Simulation summary

Formula & Symmetry & System & measured & Theory & Remark & Result \\
\hline
Li6S2Se & #139 & biaxially strained by +1.5% in the (001) plane, cell otherwise fixed & - & TASK & - & calculated band gap 4.9 eV \\
K2RuClBr5 & I4mm & - & - & GGA-PBEsol & without LO-TO splitting & highest optical phonon frequency at Γ 310 cm-1 \\
WNi2 & #71 & - & - & GGA-PBEsol & - & B0 279 GPa \\
Lu3CuO6 & #2 & +1% [100] uniaxial strain & - & GGA-PBEsol & - & calculated minimum vertical band gap 0.834 eV \\
ordered Ga0.25Al0.75As & #156 & at the lattice parameters of InAl3As4 & - & r2SCAN meta-GGA & without LO-TO splitting & highest optical phonon frequency at Γ 360 cm-1 \\
WC-type HfS & P-6m2 & -2.4% biaxial strain in the (11-20) plane & - & BLYP & - & cell volume per atom 18 Å³/atom \\
C6H4ClNO2 & P1 & at 1 GPa & C6H4ClNO2 (P1): a = 3.678, b = 6.937, c = 7.037 Å (single crystal, 90 K, single-crystal X-ray diffraction, on the paper's own axes) & r²SCAN+D3(BJ) & - & lattice parameter along the a axis 3.535 Å; lattice parameter b 6.754 Å; lattice constant c 6.861 Å; mass density 1.834 g cm⁻³; nearest-neighbor distance averaged over all atoms 1.204 Å; shortest N–neighbor distance in the first coordination shell 1.328 Å \\
WSi & #129 & +2% [100] uniaxial strain & - & r2SCAN meta-GGA & without LO-TO splitting & highest optical phonon frequency at Γ 387 cm-1 \\
LaAlBr6 & #225 & - & - & HSE06 hybrid DFT & - & calculated minimum vertical band gap 3.482 eV \\
LaAlSeS & #6 & ε_biax = -0.8% in the (001) plane & - & PET-OMAD-S (machine-learned potential) & - & lowest optical-branch frequency at the BZ center (negative for an imaginary mode) 106.8 cm-1 \\
BaWSe4 & #141 & ε_biax = -1% in the (001) plane & - & r2SCAN meta-GGA & - & calculated minimum vertical band gap 1.240 eV \\
Sb4SSe3Te2 & #160 & - & - & DFT-LDA & doubtful: it includes the strain energy of another functional's geometry & formation energy per atom -0.2 eV atom⁻¹ \\
GaGeBi & #166 & - & - & MACE-MPA-0 (machine-learned potential) & - & C44 11.63 GPa; ν (Hill average) 0.360; aggregate compressional wave velocity VP 2.979 km/s; polycrystalline transverse sound velocity 1.394 km/s; Debye temperature from elastic wave velocities 150.8 K \\
Rb2RuO2Cl4 & #139 & - & - & GW (G₀W₀@r²SCAN) & - & calculated minimum vertical band gap 4.268 eV \\
Sr4NiPtCu2P4 & #44 & ε_biax = +2% in the (001) plane & - & r²SCAN-L & - & ΔE vs. the undeformed cell 6.607 meV atom⁻¹; mean biaxial stress (tension positive) 2.814 GPa \\
FrInSe2 & #166 & - & - & r2SCAN meta-GGA & - & harmonic mean of the directional hole effective masses 0.614 m0 \\
CdGaAsSe & R3m & - & - & HSE06 hybrid DFT & - & calculated minimum vertical band gap 0.939 eV \\
Zr3S3SeTe2 & #8 & ε_biax = +3% in the (001) plane & - & optPBE-vdW & - & calculated minimum vertical band gap 0.470 eV \\
CsRb2Ir3Te6 & Cm & - & - & optB88-vdW & - & harmonic mean of the directional hole effective masses 1.162 m0 \\
MgCuP & #129 & - & - & PBE0 & doubtful: it includes the strain energy of another functional's geometry & relative total energy (F-43m phase taken as zero) -23.15 meV atom⁻¹ \\
ordered W0.5Mo0.5Se2 & #8 & at a pressure of 2 GPa & - & r²SCAN+D3(BJ) & without LO-TO splitting & highest optical phonon frequency at Γ 346 cm-1 \\
ordered AlP0.5Sb0.5 & #156 & -3% [11-20] uniaxial strain & - & DFT-LDA & doubtful: the gap is so narrow that the bands may be crossed or inverted & calculated minimum vertical band gap 0.036 eV \\
BaLiP & #194 & - & - & SCAN0 & - & calculated band gap 2.5 eV \\
Li2AgBiBr6 & #146 & biaxially strained by +3% in the (0001) plane, cell otherwise fixed & - & mTASK & - & calculated band gap 3.7 eV \\